Computed values

Q: What does DFT (PBEsol) give for Cs substituting for Ba in BaZn2GaP in I4mm (1 in 5)?
A: The density of states within about 0.4 eV of the Fermi level is 0.213 states/eV per atom.

Task: estimate the SG4 result for Ca6SSe3Te2 in C2/m.
Answer: volume 26.8 Å³ per atom

Task: estimate the sX-LDA result for a nanosheet of Al₂Si₂P₃Br₃ in P31m (1L nanosheet) (remark: doubtful).
Answer: electron affinity 3.74 eV

Task: estimate the OFR2 result for neutral Sc(Al) (site 2 of 2) in Sc₃GaAl₂N₆ in Pm (24-site supercell, all Δμ = 0 relative to the elemental phases).
Answer: formation energy -1.58 eV

Task: estimate the HSE06 hybrid DFT result for Sc₃HfSn₂C₂ in P3m1.
Answer: density of states within about 0.2 eV of the Fermi level 0.284 states/eV per atom

Task: estimate the WC result for the (110) surface of LiMnF4 in P21/c (8.5 Å film).
Answer: net magnetic moment 0.67 μB per atom

Task: estimate the HISS+SOC result for the (11-20) surface of SrCuP in P-6m2 (6.1 Å film).
Answer: calculated smallest direct gap 1.073 eV

When Sr2InSbO6 (P21/c) is measured, the band gap is 4.2 eV (powder, diffuse reflectance).
Q: What does BLYP+D3(BJ) give for Sr2InSbO6 in C2/m?
A: The calculated widest gap near the Fermi level is 1.798 eV and the calculated gap between filled and empty levels is 1.798 eV.

Task: estimate the rVV10 result for HfZr₂S₃Se₃ in R3.
Answer: bulk modulus 37 GPa

Task: estimate the HISS result for a (100)-oriented surface of Rb₂AgAuH₆ in I4/mmm (8.7 Å thick).
Answer: calculated smallest direct gap 4.078 eV

Task: estimate the r2SCAN meta-GGA result for W(Zr) in zirconium monosulfide in P4/nmm (1 out of 16).
Answer: substitution energy 3.48 eV

Q: What does DFT (PBEsol) give for Bi substituting for Te (site 1 of 3) in Ca6SeTe5 in C2/m (1 in 20) (remark: doubtful)?
A: The net spin moment of the cell is 0.500 μB and the largest spin moment on one atom is 0.192 μB.

Q: What does DFT (PBEsol) give for a (111)-oriented surface of Mn₃Pt in Pm3̄m (6.2 Å thick) (remark: doubtful)?
A: The density of states within about 0.2 eV of the Fermi level is 1.153 states/eV per atom, the spin polarisation near the Fermi level is 8.34 % and the largest spin moment on one atom is 2.116 μB.

Q: What does r2SCAN meta-GGA give for Zn substituting for Mn in V6MnIn in Pm-3 (1 in 4)?
A: The density of states within about 0.4 eV of the Fermi level is 1.027 states/eV per atom.

Task: estimate the r2SCAN meta-GGA result for Zr(Ta) (site 1 of 2) in Hf₂Ta₃Nb₂C₇ in R3̄m (11.1% Zr doping).
Answer: lattice constant a 3.200 Å, lattice constant c 54.87 Å, mean distance from the doped site to its 6 nearest neighbours 2.291 Å and change in volume per atom 0.707 %

Q: What does DFT (PBEsol) give for CaCuZnAl in R3m?
A: The volume is 19.6 Å³ per atom.

Q: What does r²SCAN+rVV10 give for neutral Fᵢ in Rb₂CaZnF₆ in Fm3̄m (40-site supercell)?
A: The calculated widest gap near the Fermi level is 5.458 eV and the calculated gap between filled and empty levels is 0.752 eV.

Q: What does DFT (PBEsol) give for Ir(Rh) in MgZnRhO₄ in Imma (1 out of 4)?
A: The density of states within about 0.4 eV of the Fermi level is 0.536 states/eV per atom, the spin polarisation near the Fermi level is -10.67 %, the net spin moment of the cell is 1.691 μB and the largest spin moment on one atom is 0.555 μB.

Task: estimate the BEEF-vdW result for a (110)-oriented surface of Ti₃Ru in Fm3̄m (6.6 Å thick).
Answer: surface energy 1.98 J/m²

Task: estimate the HSE06 hybrid DFT result for Mg3Au2Ag2 in R-3m.
Answer: density of states within about 0.2 eV of the Fermi level 0.252 states/eV per atom

Task: estimate the DFT (PBEsol) result for a (010)-oriented surface of V₅Ir in Cmmm (12.5 Å thick).
Answer: surface energy 3.34 J/m²

Q: What does vdW-DF2 give for MgZnCd3STe4 in Cc (remark: doubtful: it includes the strain energy of another functional's geometry)?
A: The formation energy is -0.61 eV per atom.

Q: What does optPBE-vdW give for Mn4Al4SiGe3 in I4mm (remark: doubtful: it includes the strain energy of another functional's geometry)?
A: The energy of mixing from MnAlGe and MnAlSi in the P4/nmm structure is 2.645 meV/atom.

Task: estimate the vdW-DF2 result for SrMgAl3Si in P3m1 (remark: doubtful).
Answer: energy of mixing from SrMgSi4 and SrMgAl4 in the P6/mmm structure -47.74 meV/atom

Q: What does r2SCAN meta-GGA give for Cu(Mo) in MoAl₅ in P6₃22 (1 out of 8)?
A: The density of states within about 0.4 eV of the Fermi level is 0.223 states/eV per atom.

Q: What does DFT (PBEsol) give for the (110) surface of Ta2SnO6 in C2/m (14.1 Å film)?
A: The ionization potential is 5.49 eV.

Q: What does PBEsol+DMFT give for NbMnRh₆ in P4/mmm?
A: The largest lasting moment of a d shell in the paramagnet is 3.673 μB and the largest instantaneous moment of a d shell is 3.832 μB.

Task: estimate the r2SCAN meta-GGA result for a (112̄0)-oriented surface of Ba₂H₃I in P3̄m1 (6.7 Å thick).
Answer: electron affinity 0.90 eV

Task: estimate the HSE06 hybrid DFT result for GaAl4N5 in Immm.
Answer: calculated band gap 4.61 eV

Q: What does r2SCAN meta-GGA give for a (100)-oriented surface of Pb₃S₂Se in Immm (10.5 Å thick)?
A: The surface energy is 0.52 J/m².

Q: What does DFT-LDA give for a nanosheet of nickelous chloride in P6₃mc (1L nanosheet)?
A: The ionization potential is 6.63 eV.

Q: What does HSE06 hybrid DFT give for neutral Te(Zr) in a sheet of ZrTeS₄ (36-site supercell, all Δμ = 0 relative to the elemental phases) (remark: doubtful: it includes the strain energy of another functional's geometry)?
A: The formation energy is 5.81 eV.